Calculated properties

Pt4Cr (I4/m, #87) by DFT-PBEsol (remark: not the ground state) → atomic volume 14.4 Å3/atom
ZrSc4S (C2/c, #15), pressure: 2 GPa by DFT-PBEsol → atomic volume 21.4 Å3/atom
Al6AgBa (P4/mmm, #123) by PET-OMAD-S (machine-learned potential) → atomic volume 21.2 Å3/atom
Sn3SeTe2 (P-3m1), -1% uniaxial strain along [0001] by PET-OMAD-S (machine-learned potential) → atomic volume 29.3 Å3/atom
Al4Ru6SiGe (C2/m, #12), ε_[100] = -0.5%, uniaxial by DFT (r2SCAN) → atomic volume 13.1 Å3/atom
Cd5SSeTe3 (Cm), +4.5% biaxial strain in the (001) plane by DFT-PBEsol → atomic volume 31.5 Å3/atom
ZnCu (Pmmn, #59) by HISS (remark: doubtful: it relaxed to a cell whose proportions differ from the given one's by over 8%) → atomic volume 13.0 Å3/atom [measured: ZnCu (Pm-3m): volume = 12.77 Å³/atom (diffraction)]
SbSeI (Pnma, #62), (001) plane strained biaxially by +1.5% by DFT (LDA) → atomic volume 29.9 Å3/atom [measured: unstrained SbSeI (Pnma): volume = 31.15 Å³/atom (diffraction)]
Al3Y9SO2 (P-3m1, #164), ε_[0001] = +1.5%, uniaxial by DFT-PBEsol → atomic volume 22.3 Å3/atom
CBr3F3Ge (C2/m, #12), pressure: 4 GPa by r2SCAN+rVV10 → atomic volume 19.2 Å3/atom
UAl3 (Pm-3m) by DFT-PBEsol (remark: not the ground state) → atomic volume 18.8 Å3/atom [measured: volume = 19.23 Å³/atom (diffraction)]
La3AsS3 (P21/m, #11), ε_[001] = -0.8%, uniaxial by DFT-PBEsol → atomic volume 27.9 Å3/atom
FeB2 (P6/mmm) by DFT-PBEsol → atomic volume 7.1 Å3/atom [measured: volume = 8.12 Å³/atom (diffraction)]
Ni7Pt (P-6m2, #187) by EAM (force field) → atomic volume 11.1 Å3/atom
BiCs3 (P63/mmc, #194) by DFT-PBEsol → atomic volume 55.7 Å3/atom
In5Ni2Zr (I4/mmm, #139), (001) plane strained biaxially by +1.5% by vdW-DF2 → atomic volume 21.6 Å3/atom